Si₅Ge₃Sn₂ [R3m], at a pressure of 2 GPa; GFN1-xTB (tight binding); V/N 23.9 Å³/atom
IrPdO₄ [Cmmm], +0.75% equibiaxial strain in (001); PBEsol; V/N 10.8 Å³/atom
Ca₂HgI₄ [R-3m]; r²SCAN+rVV10; V/N 40.4 Å³/atom
Ba₂ZnO₃ [Immm]; PBEsol; V/N 16.6 Å³/atom [expt.: Ba2ZnO3 (C2/c): volume = 17.36 Å³/atom (diffraction)]
CdHg4Se3Te2 [Imm2], +0.8% biaxial strain in the (001) plane; SOGGA; V/N 30.8 Å³/atom
NaLiTa2S4 [P-3m1]; PBEsol; V/N 16.3 Å³/atom
Au₂ZnSiSe₂S₂ [C2]; optPBE-vdW (remark: doubtful: this method may have relaxed the cell to another structure than the given one); V/N 23.7 Å³/atom
Cs₂SeF₂Br₄ [I4/mmm]; PET-MAD-S 1.6 (machine-learned potential); V/N 32.8 Å³/atom
Zr₃SnO₈ [I-42m]; MS-PBEl; V/N 11.6 Å³/atom
Ba2Mn2FeCoP4 [C222]; PET-OMAD-S (machine-learned potential); V/N 17.5 Å³/atom
ScAlPAs [R3m]; r²SCAN+D3(BJ)-ATM; V/N 24.2 Å³/atom
NbRh [P2/m], at 6 GPa; r²SCAN; V/N 15.3 Å³/atom [expt.: NbRh (P4/mmm) at ambient pressure: volume = 15.38 Å³/atom (diffraction)]
VTiSiC₃ [P3m1], at a pressure of 6 GPa; LDA; V/N 10.9 Å³/atom
Li2Cd2PSb [R3m]; HSE06; V/N 21.8 Å³/atom
chalcopyrite AgGaSe2 [I-42d], at 6 GPa; HSE06; V/N 23.0 Å³/atom [expt.: AgGaSe2 (I-42d) at ambient pressure: volume = 24.26 Å³/atom (diffraction)]
YCo2P2 [I4/mmm]; HSE06; V/N 13.6 Å³/atom
BaCd₂ [P6/mmm]; HSE06 (remark: doubtful: it relaxed to a cell whose proportions differ from the given one's by over 8%); V/N 34.5 Å³/atom
Ba₂AlTaO₆ [Fm-3m]; PBEsol; V/N 12.5 Å³/atom
La₃N₂S [P-3m1]; PBEsol; V/N 20.1 Å³/atom
ScRbO₂ [R-3m]; HSE06; V/N 14.7 Å³/atom [expt.: ScRbO2 (P63/mmc): volume = 14.63 Å³/atom (diffraction)]
IBr [Cmcm]; r²SCAN+D3(BJ); V/N 37.5 Å³/atom
Ti₃TaN [Pm-3m]; r²SCAN; V/N 14.5 Å³/atom
TiMoRh₃Co₃ [P-4m2]; r²SCAN; V/N 12.7 Å³/atom
Hf₂N₂S [Immm], -2.4% axial strain in the [010] direction; LDA; V/N 15.7 Å³/atom